Calculated properties

DFT (LDA) gives monoclinic Ba₂SiSe₅ (Cm) an electron effective mass of 0.79 m_e. DFT (LDA) gives hcp calcium metal (P6₃/mmc) a density of states within about 0.4 eV of the Fermi energy of 1.542 states/eV per atom. r²SCANh gives tetragonal MgCuP (P4/nmm) a theoretical E_gap of 0.85 eV. DFT-HSE06 predicts that InGa2BAs2P2 (Cm) has a formation enthalpy of -0.22 eV atom⁻¹. r²SCAN+SOC gives monoclinic Cu₂HgSnSe₂Te₂ (C2) (remark: doubtful: it includes the strain energy of another functional's geometry) a formation enthalpy of -0.26 eV atom⁻¹. DFT (LDA) gives orthorhombic In₃AlP₂As₂ (Cmm2) a volume of 24.8 Å³ per atom. rVV10 predicts that rhombohedral Ge₂Sc₂S₂Te₃ (R3m) has a formation enthalpy of -0.88 eV atom⁻¹. PET-MAD-S 1.6 (machine-learned potential) gives monoclinic MgCu₂SiSeTe₃ (Cm) (biaxially strained by +2.25% in the (001) plane, cell otherwise fixed) an E(ε) − E(0) of 9.631 meV/atom and a mean in-plane normal stress in the tension-positive convention of 2.487 GPa. DFT (LDA) gives triclinic TiGeSn₂S₄Se₄ (P1) a density of states within about 0.4 eV of the Fermi energy of 0.221 states/eV per atom. MACE-MPA-0 (machine-learned potential) gives tetragonal Ba₄SiP (P4/mmm) a G_VRH of 10.97 GPa, a Young's modulus (Voigt–Reuss–Hill average) of 29.17 GPa, an elastic constant C11 of 42.30 GPa, an elastic constant C12 of 29.07 GPa, an elastic constant C13 of 14.97 GPa and an elastic constant C33 of 53.57 GPa. r²SCAN+D3(BJ) predicts that orthorhombic LiSbS₂ (Pnma) has a formation enthalpy of -0.86 eV atom⁻¹. DFT-PBEsol predicts that tetragonal WCo₂Ni (P4/mmm) has a volume of 11.3 Å³ per atom. SevenNet-0 (machine-learned potential) predicts that trigonal Sb₃AlN₃P (P3m1) (remark: doubtful: it relaxed to a cell whose proportions differ from the given one's by over 8%) has a volume of 18.7 Å³ per atom. DFT-PBEsol predicts that hexagonal Zr₄GaC₂S (P6̄m2) (remark: without LO-TO splitting) has a top zone-centre optical mode of 581 cm-1. MACE-MPA-0 (machine-learned potential) predicts that epsilon-tetramanganese nitride (remark: without LO-TO splitting) has a top zone-centre optical mode of 633 cm-1. MACE-MPA-0 (machine-learned potential) predicts that hexagonal Mg₃IrNi₂In₃ (P6̄2m) has a volume of 17.6 Å³ per atom. DFT-r2SCAN gives tetragonal Sc₇InN₈ (P4/mmm) a theoretical E_gap of 0.46 eV. r²SCAN+rVV10 gives orthorhombic Ti₃Ta₂NbMn₃Ru₃ (Cmm2) a volume of 14.2 Å³ per atom. PET-OMat-S (machine-learned potential) predicts that hexagonal BaLaCu₄ (P6/mmm) (remark: without LO-TO splitting) has a top zone-centre optical mode of 167 cm-1. HSE12s predicts that L12 MnNi₃ (-2% [110] uniaxial strain) (remark: doubtful) has a volume of 13.3 Å³ per atom. When unstrained MnNi3 (Pm-3m) is measured, the volume is 11.60 Å³/atom (diffraction). DFT-r2SCAN predicts that orthorhombic Ti₂Nb₂CN₃ (Imm2) has an electron-phonon coupling strength λ of 1.195 and a mean free path of electrons at room temperature of 2.363 nm. DFT-HSE06 gives triclinic AuInTe₂ (P1) (remark: without LO-TO splitting) a top zone-centre optical mode of 193 cm-1. DFT-r2SCAN gives orthorhombic Nb₄CN (Cmmm) a volume of 14.0 Å³ per atom. DFT-PBEsol predicts that rock-salt LaO (Fm-3m) (-3% biaxial strain in the (001) plane) has a volume of 15.8 Å³ per atom. DFT-r2SCAN predicts that rhombohedral Hf₂Ti₃Rh (R3̄m) (remark: doubtful) has a phonon-limited in-plane resistivity ρab at room temperature of 116.9 μΩ-cm, an e-ph resistivity at room temperature (I ∥ c) of 87.05 μΩ-cm, an electron-phonon coupling strength λ of 0.720 and a mean free path of electrons at room temperature of 1.429 nm. DFT-PBEsol gives rhombohedral NaAgYInI₆ (R3) (under biaxial strain of +2% in the (0001) plane) a wavenumber of the lowest-lying optical phonon at the Brillouin zone centre (negative if imaginary) of 29.44 cm-1. PET-OMat-S+D3(BJ) (machine-learned potential) gives tetragonal AgZn₂GaSe₄ (I4̄2m) (+1.2% [110] uniaxial strain) a wavenumber of the lowest-lying optical phonon at the Brillouin zone centre (negative if imaginary) of 37.42 cm-1. DFT-r2SCAN predicts that KBeP (P-6m2) has a density ρ of 2.106 g/cc, a mean NN distance of 2.559 Å, a lattice constant a of 3.735 Å, a c lattice constant of 5.161 Å and an average K-site bond length (12 nearest neighbors) of 3.363 Å. PET-OMat-S (machine-learned potential) gives tetragonal VNi₂Al₂Ga (I4/mmm) a volume of 12.8 Å³ per atom. vdW-DF-cx predicts that monoclinic Sr₂CdAgIn₂ (Cm) has a volume of 27.6 Å³ per atom. DFT-HSE06 gives tetragonal Ti₃Mo (P4/nmm) a theoretical E_gap of 0.00 eV. DFT-PBEsol gives K2NbF4 (I4/mmm) (remark: without LO-TO splitting) a top zone-centre optical mode of 514 cm-1.